Computed values

Task: estimate the MACE-MPA-0 (machine-learned potential) result for tetragonal calcium lanthanum ruthenium germanide (CaLaRu4Ge4) (P4/mmm).
Answer: formation energy per atom -0.61 eV/atom

Q: What does LDA give for cubic Au-Cu-Sn compound Au2CuSn (Fm-3m)?
A: The average volume per atom is 16.9 Å³ per atom.

Q: What does MS-B86bl give for rhombohedral ordered SnHgSe0.5Te1.5 (R-3m)?
A: The DOS within ~0.2 eV of E_F is 0.346 states/eV per atom.

Task: estimate the SG4 result for Mg6Si2NF (Fm-3m) (+1.6% biaxial strain in the (111) plane).
Answer: average volume per atom 15.8 Å³ per atom

Q: What does BEEF-vdW give for monoclinic magnesium molybdenum oxide (Mg2MoO4) (C2/c)?
A: The magnetic moment per atom is 0.29 μ_B/atom.

Q: What does r2SCAN give for tetragonal ordered In0.5Ga0.25Al0.25S (I-4)?
A: The average volume per atom is 24.7 Å³ per atom.

Task: estimate the r²SCAN+rVV10 result for Ca3Ti2O7 (I4/mmm).
Answer: computed lowest direct band-gap energy E_dir 2.739 eV
Experiment gives Ca3Ti2O7 (Cmc21) a band gap of 3.94 eV (single crystal, 300 K, optical absorption).

Q: What does MACE-MPA-0 (machine-learned potential) give for orthorhombic Au2Ce2O2STe (Imma) (remark: without LO-TO splitting)?
A: The highest-frequency Γ mode without LO–TO splitting is 458 cm⁻¹.